First-principles data

tetragonal Er₂Cu₂In (space group P4/mbm, No. 127) by r2SCAN => 5d-projected local density of states at the Fermi level per eV per erbium atom 1.13, 3d-projected local density of states at the Fermi level per eV per copper atom 0.095, 5s-projected local density of states at the Fermi level per eV per indium atom 0.021, 5p-projected local density of states at the Fermi level per eV per indium atom 0.51
C30H30Gd2N2O16 (space group P-1) by r²SCAN+rVV10 => magnetic moment 0.1 μB/atom
hexagonal Hf₄ZnInN₂ (space group P-6m2, No. 187) by r2SCAN => C11 297 GPa, C12 77.5 GPa, C13 104 GPa, C33 246 GPa, C44 106 GPa
MnTe2 (space group R-3m) by r²SCAN+rVV10 => magnetic moment 0.0 μB/atom
orthorhombic Y₂Zn₂Sn (space group Cmmm, No. 65) by r2SCAN => heat of formation -0.6 eV/atom
AsPO5 (space group C2/c) by r2SCAN => average Bader volume of As 5.6 Å3, average Bader volume of P 2.7 Å3, average Bader volume of O 13.2 Å3
B2 MgAu (space group Pm-3m) by r2SCAN => volume 18 A^3/atom [experimental value: volume = 17.48 Å³/atom (diffraction)]
tetragonal YAlGe (space group I4/mmm, No. 139) by r2SCAN => N(EF) 0.41 per eV per atom